Computed values

Q: What does PBEsol give for ScB12 (space group Fm-3m) (-2.25% biaxial strain in the (110) plane, other dimensions held)?
A: The calculated energy band gap is 0.00 eV.
In experiments on unstrained ScB12 (phase not stated), the band gap is 0 eV (a metal, no gap).

Q: What does PBE0@PBE give for GaS (space group R3m) (uniaxially strained by +1.2% along [0001])?
A: The calculated energy band gap is 2.99 eV.
As measured, GaS (3-layer polytype, R3m) has a band gap of 2.53 eV (nanostructure, optical).

Q: What does PBE0@PBE give for MoSSe (space group P6<sub>3</sub>mc)?
A: The calculated energy band gap is 1.78 eV.
In experiments on MoSSe (Janus 1H monolayer, P3m1), the optical gap is 1.75 eV (monolayer, 77 K, photoluminescence).

Task: estimate the PBEsol result for wurtzite GaN (space group P63mc) (+2.4% biaxial strain in the (11-20) plane, other dimensions held).
Answer: calculated energy band gap 1.47 eV
In experiments on unstrained GaN (wurtzite, P63mc), the band gap is 3.4 eV (at Γ).

Task: estimate the LAK result for TaReSi (space group Ima2).
Answer: calculated energy band gap 0.00 eV
As measured, TaReSi (Ima2) has a band gap of 0 eV (a metal, no gap).

Task: estimate the HSEsol result for a two-dimensional crystal of ScCl<sub>3</sub>.
Answer: calculated energy band gap 5.46 eV

Q: What does r2SCAN give for Na4MgTe2Cl2 (space group I4/mmm)?
A: The calculated energy band gap is 1.27 eV.

Q: What does HSE06@PBE give for GaAl<sub>3</sub>O<sub>6</sub> (space group Cm) (uniaxially strained by +2% along [100])?
A: The calculated energy band gap is 5.37 eV.
As measured, GaAl3O6 (alloy, R-3c) has a band gap of 7.88 eV (film, XPS energy-loss onset).

Q: What does HSE06 give for TlAlPAs (space group P3m1)?
A: The calculated energy band gap is 0.28 eV.

Q: What does SCAN give for Mg<sub>2</sub>HfTiO<sub>6</sub> (space group Fm-3m)?
A: The calculated energy band gap is 1.94 eV.

Q: What does GFN1-xTB (tight binding) give for SiGe (space group Ama2) (uniaxially strained by +0.8% along [100])?
A: The calculated energy band gap is 0.24 eV.
Experimentally, Si0.5Ge0.5 (alloy, amorphous) has an optical gap of 1.45 eV (film, hydrogenated a-Si,Ge:H, about 50 at.% Ge, glow discharge, Tauc plot).

Task: estimate the PBEsol result for luzonite AlGa3As4 (space group P-43m).
Answer: calculated energy band gap 0.72 eV
Experiment gives Ga0.75Al0.25As (alloy, F-43m) a band gap of 1.81 eV (film, 300 K, direct, reflectivity).

Q: What does LDA give for Cd<sub>4</sub>Hg<sub>2</sub>SeS<sub>5</sub> (space group P3m1) (remark: doubtful: the gap is so narrow that the bands may be crossed or inverted)?
A: The calculated energy band gap is 0.06 eV.

Q: What does PBEsol give for Sc<sub>4</sub>AlN<sub>5</sub> (space group R-3m) (remark: doubtful: the gap is so narrow that the bands may be crossed or inverted)?
A: The calculated energy band gap is 0.04 eV.

Q: What does PBE give for Mg2ZnO3 (space group I4/mmm) (+1.5% biaxial strain in the (001) plane, other dimensions held)?
A: The calculated energy band gap is 2.18 eV.

Q: What does PBE0 give for zincblende AlP?
A: The calculated energy band gap is 3.05 eV.
Experimentally, AlP (F-43m) has a band gap of 2.45 eV (300 K, indirect).

Task: estimate the PBE result for Sn<sub>2</sub>SSe (space group R-3m) (in the Pb<sub>2</sub>SSe lattice).
Answer: calculated energy band gap 0.00 eV

Task: estimate the LAK result for LaNiAl2 (space group Cmmm) (+1.5% biaxial strain in the (001) plane).
Answer: calculated energy band gap 0.00 eV

Task: estimate the PW91 result for Mg<sub>2</sub>STe (space group P3m1).
Answer: calculated energy band gap 1.49 eV

Q: What does r²SCAN+D3(BJ) give for H<sub>3</sub>TeCCl<sub>3</sub> (space group P2<sub>1</sub>/c)?
A: The calculated energy band gap is 3.33 eV.

Q: What does PBE0@PBE give for Ba<sub>3</sub>WO<sub>6</sub> (space group R-3) ((0001) in-plane biaxial strain of +0.8%)?
A: The calculated energy band gap is 5.41 eV.

Q: What does HSE06 give for BaSr2TiMoO8 (space group R3m)?
A: The calculated energy band gap is 4.21 eV.

Q: What does PBEsol give for Mo<sub>6</sub>PtAl (space group Pm-3) (uniaxially strained by +3% along [110], zero transverse strain)?
A: The calculated energy band gap is 0.00 eV.

Q: What does HSEsol give for SnZnO2 (space group R-3m) (at 12 GPa)?
A: The calculated energy band gap is 0.00 eV.